First-principles data

Task: estimate the HSE06@PBE result for the Cd1 Mg1 S2(11-20) surface in P3m1, #156 (10.2 Å film).
Answer: calculated smallest direct gap 3.316 eV

Q: What does HSE06@PBE give for Al3 Ga1 N4 in Cm, #8?
A: The calculated smallest direct gap is 4.853 eV.
As measured, Al0.75Ga0.25N (alloy, wurtzite, P63mc) has a band gap of 5.25 eV (film, 300 K, deep-UV photoluminescence).

Task: estimate the HSE06@PBE result for the rhombohedral GeSe(11-20) surface (11.7 Å film).
Answer: calculated smallest direct gap 1.066 eV
Measurements on bulk GeSe (Pnma) find a smallest direct gap of 1.15 eV (single crystal, room-temperature absorption).

Task: estimate the PBE0@PBE result for the antifluorite Na2Te(111) surface (8.2 Å film).
Answer: calculated smallest direct gap 3.737 eV

Task: estimate the PBE0@PBE result for InS in P63/mmc (remark: doubtful: the k-mesh, or the interpolation on it, may be too coarse).
Answer: calculated smallest direct gap 2.242 eV
In experiments on InS (β, orthorhombic), the smallest direct gap is 2.58 eV.

Q: What does HSE06 give for the Cd1 Hg2 Se1 Te2(11-20) surface in P3m1, #156 (9.2 Å film)?
A: The calculated smallest direct gap is 1.539 eV.

Task: estimate the rev-vdW-DF2 result for Hf1 S5 Se1 Zr1 in Pm, #6.
Answer: calculated smallest direct gap 0.930 eV

Task: estimate the LAK result for the diamond cubic Si(111) surface (12.6 Å film, hydrogen-capped).
Answer: calculated smallest direct gap 2.453 eV
When bulk Si (Fd-3m) is measured, the smallest direct gap is 3.4 eV (300 K).

Q: What does LDA give for the N3 Sc2 Y1(010) surface in Immm, #71 (9.3 Å film) (remark: doubtful: the gap is so narrow that the bands may be crossed or inverted)?
A: The calculated smallest direct gap is 0.018 eV.

Task: estimate the HSE06@PBE result for CdZn2S3 in I-4m2.
Answer: calculated smallest direct gap 2.571 eV

Task: estimate the LDA result for BiSb5Te9 in Cm (remark: doubtful: the gap is so narrow that the bands may be crossed or inverted).
Answer: calculated smallest direct gap 0.135 eV

Task: estimate the HSE06 result for a 2D sheet of Cl4 Mg1 Zn1 in P2/m, #10 (2 layers).
Answer: calculated smallest direct gap 6.126 eV

Q: What does HSE06 give for the wurtzite SiC(10-10) surface (13.3 Å film, hydrogen-capped)?
A: The calculated smallest direct gap is 3.967 eV.
In experiments on bulk SiC (3C, F-43m), the smallest direct gap is 6.0 eV (298 K).

Q: What does HSE06 give for Sc2Ge2S5 in P-3m1?
A: The calculated smallest direct gap is 1.377 eV.

Task: estimate the GGA-PBE result for the (100) surface of CSi2 in Imm2 (9.7 Å film).
Answer: calculated smallest direct gap 0.752 eV

Task: estimate the GGA-PBE result for the (110) surface of ScTaO4 in I41md (7.1 Å film).
Answer: calculated smallest direct gap 3.533 eV

Q: What does HSE06@PBE give for the Cd1 Mg1 Te2(11-20) surface in R3m, #160 (4.6 Å film)?
A: The calculated smallest direct gap is 3.108 eV.

Q: What does GGA-PBE give for a (11-20)-cut slab of Ga1 Li1 Se2 (about 8 Å thick (on the ordered crystal's own axes), with S for the outermost Se)?
A: The calculated smallest direct gap is 1.414 eV.

Q: What does GGA-PBEsol give for the chalcopyrite AgAlTe2(110) surface (11.0 Å film)?
A: The calculated smallest direct gap is 1.498 eV.
When bulk AgAlTe2 (I-42d) is measured, the band gap is 2.27 eV.

Task: estimate the GGA-PBE result for the Pb5 S4 Se1(100) surface in Immm, #71 (4.3 Å film).
Answer: calculated smallest direct gap 1.783 eV

Task: estimate the LAK result for La1 Lu1 O3 in P3m1, #156.
Answer: calculated smallest direct gap 5.073 eV
Measurements on La1 Lu1 O3 (Pnma) find an optical gap of 5.6 eV (at an unstated temperature, on a single crystal).

Task: estimate the HSE03 result for the As1 P1 Sn1 Zn1(010) surface in Cc, #9 (12.3 Å film).
Answer: calculated smallest direct gap 1.216 eV

Q: What does rev-vdW-DF2 give for a (001)-cut slab of O3 Pd1 Sr2 (about 13 Å thick, with Ca for the outermost Sr)?
A: The calculated smallest direct gap is 0.491 eV.

Q: What does HSE03 give for K1 La1 O6 Ti2 in I-42m, #121?
A: The calculated smallest direct gap is 3.233 eV.